Calculated properties

Ba₄Zr₂SnPbO₁₂ in I4/mmm (under +1.12% shear between [110] and [001]) was studied in PBEsol, where its average distance from each atom to its closest neighbor equals 2.247 angstrom, its d_min(Ba–first shell) equals 2.935 angstrom and its longest Ba bond length in the first coordination shell equals 2.980 angstrom.
Ag₂Cl₃ in R-3c was studied in PBEsol, where its DOS within ~0.2 eV of E_F equals 1.027 states/eV per atom.
Within PBE, InYSc₂N₄ in Pmm2 is found to have a computed minimum direct band gap of 0.893 eV.
Within GFN1-xTB (tight binding), InGaPAs in P3m1 (-2.4% biaxial strain in the (0001) plane) is found to have a strain energy of 11.18 meV/atom and an average of the two in-plane principal stresses (tension taken as positive) of -3.166 GPa.
fcc Pt was studied in r2SCAN, where its C44 equals 55.74 GPa. In the lab, it shows a C44 of 77 GPa (extrapolated to 0 K).
PbZrO₃ in P4mm was studied in r2SCAN, where its average electron effective mass equals 0.34 m0.
Y₃NiAlS₇ in P6₃ (moments aligned ferromagnetically) was studied in PBEsol, where its net spin moment equals 0.17 μ_B/atom.
rock-salt TiN in Fm-3m (uniaxially strained by -1% along [001]) was studied in PBEsol, where its D_calc equals 5.561 g/cm3, its average distance from each atom to its closest neighbor equals 2.082 angstrom, its d_min(Ti–first shell) equals 2.082 angstrom, its longest Ti bond length in the first coordination shell equals 2.106 angstrom and its ⟨ε_⊥⟩ equals 0.156 %. In the lab, unstrained TiN (cubic (fcc), Fm-3m) shows a density of 5.4 g/cm³.